DFT results

compound	space group	method	remark	formation energy [eV/atom]	lab value
ZrRuNiSi$_2$	I-4m2, no. 119	SevenNet-0 (machine-learned potential)	-	-0.81	-
BaAlSi	P-6m2	PBEsol	-	-0.42	-
Al$_2$Ir	P4/mmm, no. 123	r2SCAN+rVV10	doubtful: it includes the strain energy of another functional's geometry	-0.70	-
Ru$_2$Al$_3$	I4/mmm, no. 139	PBEsol	-	-0.67	-
chalcopyrite CuTlSe$_2$	-	PET-OMAD-S (machine-learned potential)	-	-0.21	formation enthalpy = -97.91 kJ/mol (298 K, EMF with Cu4RbCl3I2 solid electrolyte)
gamma-MoC	P-6m2	SevenNet-0 (machine-learned potential)	-	-0.08	formation enthalpy = -8.4 kJ/mol (simple hexagonal, 298 K)
brucite MgH$_2$O$_2$	P-3m1, no. 164	PBE+D3(BJ)	-	-1.79	formation enthalpy = -924.3 kJ/mol (at 298 K)
TaNbMo2	P2/m	PBEsol	-	-0.09	-
PdAuSnSb	P3m1	PET-MAD-S 1.6 (machine-learned potential)	-	-0.27	-
LaCu2	P6/mmm	r²SCAN	-	-0.20	-
HfZrTiN$_3$	I4mm, no. 107	PBEsol	-	-1.88	-
CdGeN$_2$	R-3m, no. 166	PBEsol	-	0.23	-
ordered Si$_{0.5}$Ge$_{0.5}$	P-6m2, no. 187	SevenNet-l3i5 (machine-learned potential)	-	0.03	-
TiTaCu$_2$	P-6m2, no. 187	r²SCAN	-	0.23	-
Mo$_3$Ag	Pm-3m, no. 221	r²SCAN	-	0.45	-
NaNCO	R3m	vdW-DF-C09	-	-1.09	formation enthalpy = -405 kJ/mol, or -1.05 eV/atom (298.15 K, critically evaluated thermochemical data)